Calculated properties

Task: estimate the PBE result for SrKCO3F [P-6m2] (under biaxial strain of -1% in the (0001) plane).
Answer: length of lattice vector a 5.274 Å, c lattice constant 4.785 Å, ρ 2.964 g/cm^3, average distance from each atom to its closest neighbor 1.850 Å, minimum distance from Sr to its nearest neighbors 2.392 Å and maximum first-shell bond length around strontium 2.646 Å
As measured, unstrained SrKCO3F (P-6m2) has a = 5.26, c = 4.696 Å.

Task: estimate the PBEsol result for In7Au4Sb [Amm2] (-3% [010] uniaxial strain).
Answer: length of lattice vector a 4.685 Å, cell length b 9.045 Å, c lattice constant 13.28 Å, ρ 10.12 g/cm^3, average distance from each atom to its closest neighbor 2.807 Å and minimum distance from Sb to its nearest neighbors 2.826 Å